Simulation summary

As measured, unstrained KN3 (I4/mcm) has a volume of 16.62 Å³/atom (diffraction). tetragonal KN₃ (I4/mcm, no. 140) (uniaxial strain ε = -2% along [100]) was studied in MS1, where its volume equals 16.9 A^3/atom. Within BEEF-vdW, monoclinic SnSi₄Ge₂C (Cm, no. 8) is found to have a volume of 19.8 A^3/atom. Within r2SCAN, HfPb2GeO8 (Cmmm) is found to have an E_f of -1.80 eV atom⁻¹. monoclinic YScO₄ (Cm, no. 8) ((010) plane strained biaxially by +1%) was studied in MACE-MPA-0 (machine-learned potential), where its volume equals 12.2 A^3/atom. Within PBEsol+D3(BJ), NaAgBr2 (R-3m) is found to have a computed direct band gap of 2.222 eV. monoclinic TiAl₅ (Cm, no. 8) was studied in r2SCAN, where its volume equals 16.0 A^3/atom. ScGe (Cmcm) (+1.5% shear strain between [001] and [100]) was studied in HISS (remark: without LO-TO splitting), where its highest Γ-point phonon frequency equals 282 1/cm. Within PBEsol, trigonal Rh₃Zn₂Sb (P3̄m1, no. 164) is found to have a volume of 14.3 A^3/atom.